hybrid DFT (HSE06) predicts that neutral Sᵢ in galena (PbS) in Fm-3m (32-atom host supercell) has a calculated maximum gap around the Fermi energy of 0.693 eV and a calculated gap between the highest occupied and lowest unoccupied levels of 0.693 eV. When undoped PbS (Fm-3m) is measured, the band gap is 0.41 eV (powder, diffuse reflectance).